TaNi2 (space group No. 139) | GGA-PBEsol | average volume per atom: 12.8 Å3/atom; vs observed: volume = 13.11 Å³/atom (diffraction)
Ti2PdAg (space group No. 225), keeping the Sc2PdAg lattice | BEEF-vdW | magnetic moment: 0.67 μ_B/atom
Cu2TiP2 (space group No. 164) | GGA-PBEsol | incompressibility: 146 GPa
RuIrNiAl3 (space group No. 156) | PBEsol+DMFT | maximum long-time d-shell magnetic moment in the paramagnetic phase: 0.087 μ_B | maximum short-time (τ = 0) d-shell moment: 1.346 μ_B | ratio of the quasiparticle effective mass to the band mass: 1.151
Fe5Al2 (space group R-3m) | EAM (force field) (remark: without LO-TO splitting) | highest Γ-point phonon frequency: 353 cm-1
AlAsO4 (space group No. 82), (001)-plane biaxial strain: +3% | DD-r²SCANH | calculated minimum vertical band gap: 9.377 eV
Li3MgLa2Pd4 (space group No. 21) | PET-MAD-S 1.6 (machine-learned potential) | formation energy: -0.60 eV/atom
ZrNi6Al (space group No. 123) | HSE06 hybrid DFT (remark: without LO-TO splitting) | highest Γ-point phonon frequency: 325 cm-1
NiAgAl2 (space group No. 225) | GGA-PBEsol (remark: without LO-TO splitting) | highest Γ-point phonon frequency: 279 cm-1
LaAu2AgZn2 (space group No. 164), keeping the SrAu2AgZn2 lattice | GGA-PBEsol | density of electronic states g(E) within roughly 0.2 eV on either side of the Fermi level: 0.600 states/eV per atom | Drude plasma energy ħω_p averaged over directions: 5.092 eV | ħω_p,ab: 5.613 eV | ħω_p,c: 3.845 eV | ⟨ρλ⟩ (orientational average): 11.38 10⁻¹⁶ Ω m² | basal-plane ρλ: 9.706 10⁻¹⁶ Ω m²
Sc4S (space group No. 166), pressurized to 0.5 GPa | DFT-LDA | average volume per atom: 20.9 Å3/atom
Hf2V3NbN6 (space group No. 187) | PET-OMAD-S (machine-learned potential) | G_Hill: 141.5 GPa | VRH-averaged elastic modulus E: 364.2 GPa | elastic constant C11: 495.7 GPa | elastic constant C12: 171.2 GPa | elastic constant C13: 171.1 GPa | elastic constant C33: 547.8 GPa